DFT results

Formula  Space group  measured  Functional  Cell volume per atom [Å³/atom]
palladium  -  volume 14.75 Å³/atom (diffraction)  GGA-PBE  15.4
C2Si5Sn  Cm  -  GGA-PBEsol  15.0
Ga2SeTe  R3m  -  PBE+D3(BJ)  27.2
rubidium iron sulfide (RbFeS2)  C2/c  -  GGA-PBEsol  24.1
C2NNb6  P312  -  PET-MAD-S 1.6 (machine-learned potential)  14.0
Li-Au-Ga compound Li2AuGa  F-43m  volume 14.81 Å³/atom (diffraction)  PET-MAD-S 1.6 (machine-learned potential)  14.8
AuCu3-type Ga3Lu  -  volume 18.11 Å³/atom (diffraction)  GGA-PBEsol  17.7
GeO8SiSn2  P2/m  -  MACE-MPA-0 (machine-learned potential)  10.7
cadmium mercury sulfide (Cd4HgS5)  R3m  -  r²SCAN  25.6
MgZn5S2Se3Te  Pm  -  GGA-PBEsol  22.8
B3 silver bromide  -  AgBr (Fm-3m): volume 24.07 Å³/atom (diffraction)  GFN1-xTB (tight binding)  31.6
RuIr  P4/mmm  -  GGA-PBEsol  13.7
strontium rhodium germanide (SrRh2Ge2)  I4/mmm  -  PET-OMat-S (machine-learned potential)  19.6
ZrTiO4  Cmmm  -  MACE-MPA-0 (machine-learned potential)  12.0
AsPPd3  Pmm2  -  GGA-PBE  18.8
ferroelectric LiNbO3  R3c  volume 10.62 Å³/atom (300 K, diffraction)  GGA-PBEsol  10.5
Ge2PbSi  P3m1  -  optB88-vdW  27.4
hafnium silicate  Cmmm  HfSiO4 (I41/amd): volume 10.73 Å³/atom (diffraction)  GGA-PBEsol  10.1
cupric oxide  P4_2/mmc  CuO (C2/c): volume 10.13 Å³/atom (diffraction)  GGA-PBE  11.2
Mg-Sc compound Mg3Sc  Pm-3m  -  GGA-PBEsol  22.5
RuPt  Pmn21  -  PET-OMat-S (machine-learned potential)  14.7
Al12AsP10Sb  Amm2  -  GFN1-xTB (tight binding)  21.7
Pt-Au compound PtAu  P4/mmm  -  r2SCAN+D3(BJ)  16.1
fluorite-type cobalt disilicide  -  volume 12.87 Å³/atom (diffraction)  GGA-PBE  12.9
LiNa2AgO2  C2/c  -  PBEsol+D3  14.1
CrFeTe2  P-3m1  -  GGA-PBEsol  18.5
AsIn3PSb  P3m1  -  GGA-PBEsol  29.1
Se5Te3  Pm-3m  -  r²SCAN  26.0
gallium aluminum antimonide (GaAlSb2)  P-4m2  -  LDA  28.1
tetragonal calcium tungstate  -  volume 13.03 Å³/atom (diffraction)  GGA-PBEsol  12.8
zinc aluminum gallium selenide (ZnAlGaSe4)  I-4  -  MACE-MPA-0 (machine-learned potential)  25.2
titanium vanadium molybdenum oxide (TiV2MoO8)  P-1  -  GGA-PBEsol  10.2